[vdW-DF2] Y3AsO6 (R-3) (remark: doubtful): CBM effective mass = 5.01 m₀
[HISS] L12 FePd₃, ε_[110] = -0.8%, uniaxial (remark: doubtful: the run may have ended in a false, metastable or unconverged electronic or spin state): mean atomic volume = 14.4 Å³ per atom
[PBEsol] Au2 Cu1 La2 Pt3 (Cm), (001)-plane biaxial strain: -1.2% (remark: doubtful): D(E) averaged from about 0.2 eV below to about 0.2 eV above EF = 0.365 states/eV per atom
[PBEsol] In4 Ti7 (R-3m), under uniaxial strain of +1% in the [0001] direction, other dimensions fixed (remark: doubtful): magnetic moment per atom = 0.10 μB per atom
[SevenNet-0 (machine-learned potential)] ordered Ga₀.₅Al₀.₅P₀.₆₂₅As₀.₃₇₅ (Pmm2): mean atomic volume = 21.8 Å³ per atom
[MACE-MPA-0 (machine-learned potential)] O4 P1 V1 (Cmcm): mean atomic volume = 10.4 Å³ per atom; vs measured: volume 10.65 Å³/atom (diffraction)
[HSE06+D3] CSe2 (Cmce), at 3 GPa: crystal density = 3.914 g/cm³, mean NN distance = 1.686 Å, closest interatomic contact involving carbon = 1.686 Å
[r²SCANh] C₁₀H₁₂N₂O₈S₂ (P-1), (001)-plane biaxial strain: +2%: calculated Eg = 4.73 eV
[SG4] Ag8 Li1 (P-3m1), in the Ag₈Cu lattice: calculated Eg = 0.00 eV
[r2SCAN] TaMnAl2 (P4/mmm), on the lattice of VMnAl2 (remark: doubtful): elastic stiffness coefficient c33 = 227.9 GPa, elastic stiffness coefficient c44 = 146.2 GPa, polycrystalline Poisson's ratio ν (Hill average) = 0.277, longitudinal acoustic velocity (polycrystalline average) = 6.012 km/s, transverse elastic wave velocity in the polycrystal = 3.339 km/s, θD^el = 459.9 K
[PET-MAD-S 1.6 (machine-learned potential)] ordered ZnSn₀.₅Ge₀.₅N₂ (Pmn2₁): minimum optical phonon frequency ω_min at the Γ point (imaginary modes negative) = 108.3 cm-1
[rVV10] C₂H₇N₃O₂ (P-1), under 3 GPa pressure (remark: doubtful: two programs disagree under rVV10): harmonic average of the effective mass of holes over crystal directions = 2.886 m₀
[HSE06] ordered Zr₀.₅Ti₀.₅C (P-3m1) (remark: without LO-TO splitting): highest Γ-point phonon frequency = 720 cm-1
[BLYP] Se4 Y1 Zr2 (P2/m): D(E) averaged from about 0.2 eV below to about 0.2 eV above EF = 0.568 states/eV per atom
[BLYP] Ca2 Ir1 O4 (I4/mmm) (remark: doubtful: it includes the strain energy of another functional's geometry): ΔHf = -2.05 eV/atom
[optB88-vdW] Al1 Cl6 Co1 (C2/c): ΔHf = -1.55 eV/atom
[HSE06] Mo1 S6 V1 Zr1 (P3m1): largest on-site spin moment = 1.236 Bohr magnetons
[PET-OMAD-S+D3(BJ) (machine-learned potential)] Al2 As5 Ga5 Sb2 (R3m), ε_[0001] = +1.5%, uniaxial: E(ε) − E(0) = 1.874 meV atom⁻¹, uniaxial stress (tension positive) = 1.677 GPa
[HSE06] O1 S1 Sb1 (I4/mmm) (remark: doubtful): calculated Eg = 0.37 eV
[r2SCAN] β1-K₂ThF₆: compression modulus = 50 GPa
[r2SCAN] L12 FePt₃, under 2.5 GPa pressure (remark: not the ground state): unit cell dimension a = 3.878 Å, crystal density = 18.26 g/cm³, mean NN distance = 2.742 Å, shortest bond length from Pt to its first coordination sphere = 2.742 Å, maximum first-shell Pt–neighbour separation r_max = 2.742 Å, relative change in volume ΔV/V0 = -1.004 %; vs measured: FePt3 (L1_2, Pm-3m) at ambient pressure: a = 3.871 Å; FePt3 (isoferroplatinum, Pm-3m) at ambient pressure: density 18.41 g/cm³ (calculated from X-ray cell)
[SevenNet-l3i5 (machine-learned potential)] Al1 In5 N7 Y1 (R3m) (remark: without LO-TO splitting): highest Γ-point phonon frequency = 611 cm-1
[vdW-DF-cx] Co9Se8 (Fm-3m): D(E) averaged from about 0.4 eV below to about 0.4 eV above EF = 0.568 states/eV per atom
[PBEsol] Co5 Pt1 Ti1 W1 (Pmm2): ΔHf = -0.30 eV/atom